Simulation summary

r2SCAN run on Y₅Co₂Sn (space group I4/mcm, No. 140) finished: volume = 25.3 A^3/atom
r2SCAN run on Er₄Rh₇Sb₆ (space group Im3̄m, No. 229) finished: volume = 19.3 A^3/atom
r2SCAN run on Ti₄FeRu (space group Amm2, No. 38) finished: volume = 14.8 A^3/atom
r2SCAN run on MoRu₅Ga₄ (space group P4/mmm, No. 123) finished: volume = 13.7 A^3/atom
r2SCAN+rVV10 run on KHgSbS₃ (space group C2/c, No. 15) finished: volume = 26.4 A^3/atom; vs observed: volume 26.51 Å³/atom (diffraction)
r2SCAN run on K₂Ca(SO₄)₂ (space group R3̄m, No. 166) finished: volume = 13.2 A^3/atom
r2SCAN run on Pt₂Sn₅ (space group R3̄m, No. 166) finished: volume = 23.8 A^3/atom
r2SCAN+rVV10 run on GdDyH2I4 (space group P-6m2) finished: volume = 26.7 A^3/atom
r2SCAN run on ScCoZn₂ (space group Cmcm, No. 63) finished: volume = 15.2 A^3/atom
r2SCAN run on Ra₂LuNbO₆ (space group Fm3̄m, No. 225) finished: volume = 15.2 A^3/atom
r2SCAN run on BaGeO₃ (space group P6̄2m, No. 189) finished: volume = 18.0 A^3/atom
r2SCAN run on Sr₈Mg₂Au (space group C2/m, No. 12) finished: volume = 42.9 A^3/atom
r2SCAN run on NaLi₃ZnTeO₆ (space group C2, No. 5) finished: volume = 9.9 A^3/atom
r2SCAN+U+rVV10 run on K₂VBr₅ (space group C2, No. 5) finished: volume = 35.5 A^3/atom
r2SCAN+rVV10 run on Ba₅SiAt₄ (space group I4/m, No. 87) finished: volume = 44.5 A^3/atom
r2SCAN run on Li₈AuIn₂ (space group R3̄m, No. 166) finished: volume = 17.3 A^3/atom